We ran r²SCAN+rVV10 on TlSbO2 (Cc) and found that its theoretical density is 7.45 g/cm³, its ΔE vs. competing phases is 33 meV per atom and its cohesion energy is 3.90 eV atom⁻¹.

We ran r²SCAN on Al2BaSiO6 (R32, #155) and found that its enthalpy of formation is -3.3 eV atom⁻¹.

We ran r²SCAN+U+rVV10 on ordered W0.5Mo0.5O3 (P-1, #2) and found that its compression modulus is 49 GPa.

When MgCdB (P-3m1) is calculated with r²SCAN, the net magnetic moment μ is 0.0 Bohr magnetons per atom.

When the (111) surface of Ni3Si (Pm-3m) is calculated with r²SCAN (remark: on (111), next to Ni), the activation barrier Ea for dissociative adsorption of H2O(g) calculated with the r2SCAN functional is 0.35 eV, the Ea(H2O* dissociation, r2SCAN) is 0.80 eV, the ETS for H2O dissociation in r2SCAN is 0.35 eV and the r²SCAN co-adsorption energy of adjacent H2O fragments is -0.84 eV.

When carbon dioxide (R-3m, #166) is calculated with r²SCAN+rVV10, the G is 6 GPa and the Young's modulus is 16 GPa. Measurements on CO2 (solid, Pa-3) find a Young's modulus of 13.12 GPa (80 K).

We ran r²SCAN+rVV10 on SnMnSb2 (I-42d, #122) and found that its calculated minimum direct energy gap is 0.95 eV.

We ran r²SCAN+rVV10 with independent particles and G0W0's gap, where absorption reaches 1 per μm on Al2Ge5O13 (C2/c) (gap: G0W0, wavelength: 589, thickness: 500) and found that its E(α = 1 μm⁻¹) is 5.82 eV.

We ran r²SCAN+rVV10 on HfBaSb2 (R-3m, #166) and found that its G is 31 GPa and its Young's modulus is 78 GPa.

When Na12Ce7O21 (P1, #1) is calculated with HSE, the calculated minimum direct energy gap is 3.64 eV and the calculated band gap including spin-orbit coupling is 3.54 eV.

We ran r²SCAN+rVV10 on MoNaCsO4 (F-43m, #216) and found that its theoretical density is 2.87 g/cm³, its ΔE vs. competing phases is 116 meV per atom and its cohesion energy is 4.93 eV atom⁻¹.

When a neutral Ni vacancy (VNi) in PtNi2Ti (P4/mmm, #123) is calculated with r²SCAN, the vacancy-induced change in total magnetic moment is 0.00 μB.

We ran r²SCAN on the Pd3Ni(110) surface (P4/nmm, #129) and found that its surface formation energy is 1.8 J/m2.

We ran r²SCAN on BaZn3Al2 (C2) and found that its atomic volume is 20 A^3/atom.

When Ni2FeTe4 (C2/m) is calculated with r²SCAN, the enthalpy of formation is -0.1 eV atom⁻¹.

We ran r²SCAN+rVV10 on MgSn2F10·2H2O (P-1, #2) and found that its theoretical density is 3.95 g/cm³, its ΔE vs. competing phases is -10 meV per atom and its cohesion energy is 4.14 eV atom⁻¹.

We ran r²SCAN on Th8C4O (P3m1, #156) and found that its theoretical density is 10.31 g/cm³, its cohesion energy is 6.92 eV atom⁻¹ and its total density of states (TDOS) at EF is 0.568 per eV per atom.

When the (230) surface of LiMg2InTe4 (Pmn21) is calculated with r²SCAN+rVV10, the surface formation energy is 0.4 J/m2.

We ran r²SCAN on the Pt3Ir5Mo(130) surface (Imm2, #44) and found that its surface formation energy is 2.4 J/m2.

When GaZn7CdLiSe8S2 (P2/m, #10) is calculated with r²SCAN+rVV10, the enthalpy of formation is -0.9 eV atom⁻¹.

When rock-salt ytterbium monoxide is calculated with r²SCAN, the net magnetic moment μ is 0.0 Bohr magnetons per atom.

When AuRa2I3 (P2_1/m, #11) is calculated with HSE, the calculated minimum direct energy gap is 2.20 eV and the calculated band gap including spin-orbit coupling is 1.89 eV.

When Co2FeB3 (Pnma, #62) is calculated with r²SCAN, the theoretical density is 7.39 g/cm³, the ΔE vs. competing phases is 43 meV per atom, the cohesion energy is 5.69 eV atom⁻¹ and the total density of states (TDOS) at EF is 0.34 per eV per atom.

We ran r²SCAN on Al2RhLi (Fm-3m, #225) and found that its compression modulus is 130 GPa.

When Al4FeMn2Si2 (I4/mmm, #139) is calculated with r²SCAN, the G is 148 GPa and the Young's modulus is 348 GPa.

We ran r²SCAN on the Fe5Ti3Ge2(10-17) surface (R-3m, #166) (treated as non-magnetic) and found that its surface formation energy is 2.9 J/m2.

We ran r²SCAN+rVV10, against HSE06's band edges on the H interstitial (H_i) in Pt2CsSe3 (R-3m, #166) and found that its position of the defect's donor level below E_CBM is 0.68 eV, its acceptor ionization energy is 1.49 eV and its ionization energy of the deepest defect level, measured from the nearer band edge is 0.68 eV.

We ran r²SCAN+rVV10 on cesium hexafluorogermanate (Fm-3m, #225) and found that its calculated minimum direct energy gap is 7.38 eV.

We ran RPBE on the (111) surface of Sc2Pd6Be (Fm-3m) and found that its DFT-RPBE adsorption energy E_ads of C is 3.71 eV, its CH3 adsorption energy (RPBE) is 0.93 eV and its relative adsorption energy Ead(C) − Ead(CH3) at the RPBE level is 2.78 eV.

When Sn2Ga12In11P23 (P3m1, #156) is calculated with HSE, the atomic volume is 23 A^3/atom.

When GaAl3N4 (Pm) is calculated with HSE, the calculated minimum direct energy gap is 4.95 eV, the calculated band gap including spin-orbit coupling is 4.95 eV, the theoretical density is 4.04 g/cm³ and the ΔE vs. competing phases is 4 meV per atom. Experiment gives Al0.75Ga0.25N (alloy, wurtzite, P63mc) a band gap of 5.25 eV (film, 300 K, deep-UV photoluminescence). Experiment gives GaAl3N4 (alloy, P63mc) a band gap of 5.2 eV (film, doped, 295 K, photoluminescence).

We ran r²SCAN on lanthanum trialuminide (Cmcm, #63) and found that its calculated bandgap is 0.0 eV.